First-principles data

Task: estimate the r2SCAN result for the scandium indium nitride Sc4In3N7 in I4/mmm.
Answer: effective mass of electrons 0.34 m₀

Task: estimate the vdW-DF-cx result for Ba4SbTe2Cl in I4/mmm.
Answer: stiffness matrix element C33 70.89 GPa, stiffness matrix element C44 10.78 GPa, Voigt-Reuss-Hill Poisson ratio ν_VRH 0.262, v_L (polycrystal) 3.393 km/s, transverse wave speed c_T in a polycrystalline solid 1.928 km/s and θ_D^el 185.3 K

Q: What does PBEsol give for intermetallic Co4CuIn3 in P4/mmm?
A: The formation energy from the elements is 0.17 eV/atom.

Q: What does vdW-DF give for the copper magnesium germanide Cu6MgGe in P4/mmm?
A: The N(E) within ~0.2 eV of E_F is 0.310 states/eV per atom.

Task: estimate the SG4 result for the potassium tantalum selenide KTaSe2 in P6_3/mmc.
Answer: lowest zone-center optical phonon frequency (negative if imaginary) 34.05 1/cm, mean electronic dielectric constant ε_∞ 11.23 and static refractive index n(0) averaged over directions 3.351

Q: What does HSE06 give for Ca4Ag4Bi3Sb in I4mm?
A: The calculated band gap E_g is 0.00 eV.

Task: estimate the PET-MAD-S 1.6 (machine-learned potential) result for ThSi2-type YSi2 in I41/amd.
Answer: mean atomic volume 19.2 A^3/atom
As measured, YSi2 (P6/mmm) has a volume of 17.71 Å³/atom (diffraction).

Task: estimate the r2SCAN result for cubic NiP2 in Pa-3.
Answer: bulk modulus B_0 155 GPa

Task: estimate the r2SCAN result for the gallium aluminum phosphide Ga2AlP3 in Cm.
Answer: minimum distance from Al to its nearest neighbors 2.358 Å and longest Al bond length in the first coordination shell 2.376 Å

Q: What does N12-SX give for AsOFCl2 in P2_1/c (pressure: 4 GPa)?
A: The calculated direct gap E_g,dir is 4.869 eV.

Q: What does HSE06 give for intermetallic Ti2RuNi2Al5 in P4/mmm?
A: The N(E) within ~0.2 eV of E_F is 0.401 states/eV per atom.

Q: What does r2SCAN give for the zirconium hafnium carbide Zr4HfC4 in I4/m?
A: The N(E) within ~0.2 eV of E_F is 0.248 states/eV per atom.